DFT-PBEsol predicts that BaSr4Y4 (I4/mmm) has a lattice constant a of 11.51 Å, a lattice constant c of 5.397 Å, a density of 3.921 g/cm³ and a mean distance to the nearest neighbour of 3.745 Å.
DFT-PBEsol gives cubic AlIr2Ti (Fm-3m, #225) a lattice constant a of 6.088 Å, a density of 13.52 g/cm³ and a mean distance to the nearest neighbour of 2.636 Å.
DFT-PBEsol predicts that tetragonal Ni9PtFeMn (P4mm, #99) (-1.2% biaxial strain in the (001) plane) has a lattice constant a of 3.494 Å, a lattice constant c of 10.74 Å, a density of 10.56 g/cm³, a mean distance to the nearest neighbour of 2.462 Å, a shortest distance from Ni to its first shell of neighbours of 2.452 Å and a longest distance from Ni to its first shell of neighbours of 2.565 Å.
r2SCAN+D3(BJ) gives monoclinic C3H6NSb (C2/c, #15) (at 2 GPa) a lattice constant a of 10.47 Å, a lattice constant b of 5.981 Å, a lattice constant c of 15.32 Å, a density of 2.624 g/cm³, a mean distance to the nearest neighbour of 1.194 Å and a shortest distance from H to its first shell of neighbours of 1.084 Å. Experiment gives C3H6NSb (C2/c) a = 11.313, b = 6.175, c = 16.701 Å (single crystal, 173 K, single-crystal X-ray diffraction, on the paper's own axes).
DFT-PBEsol gives MnCoNi2 (Pmmm) (-1.5% biaxial strain in the (001) plane) a lattice constant a of 2.425 Å, a lattice constant b of 3.451 Å, a lattice constant c of 4.990 Å, a density of 9.196 g/cm³, a mean distance to the nearest neighbour of 2.425 Å and a shortest distance from Ni to its first shell of neighbours of 2.425 Å.
DFT-r2SCAN gives tetragonal Pt5ScSb (P4/mmm, #123) (at 1.5 GPa) a lattice constant a of 4.011 Å, a lattice constant c of 7.468 Å, a density of 15.79 g/cm³, a mean distance to the nearest neighbour of 2.714 Å, a shortest distance from Sc to its first shell of neighbours of 2.802 Å and a longest distance from Sc to its first shell of neighbours of 2.836 Å.
DFT-PBEsol predicts that FeRh3Al2 (P4/mmm) (-1.6% biaxial strain in the (001) plane) has a lattice constant a of 2.907 Å, a lattice constant c of 9.143 Å, a density of 8.993 g/cm³, a mean distance to the nearest neighbour of 2.545 Å, a shortest distance from Al to its first shell of neighbours of 2.530 Å and a longest distance from Al to its first shell of neighbours of 2.564 Å.
DFT-HSE06 predicts that orthorhombic HfSrBaS4 (Cmmm, #65) (+1% biaxial strain in the (001) plane) has a lattice constant a of 7.035 Å, a lattice constant b of 15.56 Å, a lattice constant c of 6.909 Å, a density of 4.669 g/cm³, a mean distance to the nearest neighbour of 2.647 Å and a shortest distance from S to its first shell of neighbours of 2.462 Å.
DFT-HSE06 predicts that orthorhombic Bi2CdMgNaRb (Pmm2, #25) has a lattice constant a of 4.786 Å, a lattice constant b of 4.802 Å, a lattice constant c of 8.967 Å, a density of 5.344 g/cm³ and a mean distance to the nearest neighbour of 3.190 Å.
DFT-r2SCAN gives orthorhombic In2ZnPdIr2Zr3 (Amm2, #38) a lattice constant a of 3.424 Å, a lattice constant b of 12.95 Å, a lattice constant c of 7.507 Å, a density of 10.57 g/cm³ and a mean distance to the nearest neighbour of 2.695 Å.
DFT-PBEsol gives tetragonal AlBN2 (P-4m2, #115) (+1.5% biaxial strain in the (110) plane) a lattice constant a of 2.796 Å, a lattice constant c of 8.346 Å, a density of 3.352 g/cm³, a mean distance to the nearest neighbour of 1.721 Å, a shortest distance from N to its first shell of neighbours of 1.645 Å and a longest distance from N to its first shell of neighbours of 1.855 Å.
DFT-r2SCAN predicts that Pb2SnHgSe4 (P2/m) has a lattice constant a of 7.381 Å, a lattice constant b of 4.263 Å, a lattice constant c of 7.410 Å, a density of 7.952 g/cm³, a mean distance to the nearest neighbour of 2.979 Å and a β of the conventional cell of 109.9 °.
DFT-r2SCAN gives cubic PdTe2 (Pa-3, #205) a lattice constant a of 6.666 Å, a density of 8.108 g/cm³ and a mean distance to the nearest neighbour of 2.759 Å. In experiments on PdTe2 (Cd(OH)2 (C6) type, P-3m1), the density is 8.3 g/cm³ (single crystal, X-ray density).
DFT-r2SCAN gives RuCu3Al8 (C222) (+2.4% biaxial strain in the (010) plane) a lattice constant a of 5.019 Å, a lattice constant b of 8.220 Å, a lattice constant c of 8.748 Å, a density of 4.671 g/cm³, a mean distance to the nearest neighbour of 2.536 Å and a shortest distance from Cu to its first shell of neighbours of 2.509 Å.
DFT-PBEsol predicts that monoclinic GaAlIn2S4 (C2, #5) (at 6 GPa) has a lattice constant a of 9.368 Å, a lattice constant b of 7.286 Å, a lattice constant c of 5.889 Å, a density of 4.830 g/cm³, a mean distance to the nearest neighbour of 2.432 Å and a shortest distance from Al to its first shell of neighbours of 2.257 Å.
HSE06+D3 gives C11H24Cl6Ga2Te2 (P-1) (at 1 GPa) a lattice constant a of 6.320 Å, a lattice constant b of 12.19 Å, a lattice constant c of 14.23 Å, a density of 2.326 g/cm³, a mean distance to the nearest neighbour of 1.348 Å and a shortest distance from C to its first shell of neighbours of 1.088 Å. In experiments on C11H24Cl6Ga2Te2 (P-1), a = 6.435, b = 13.119, c = 14.261 Å (100 K, X-ray diffraction, on the paper's own axes).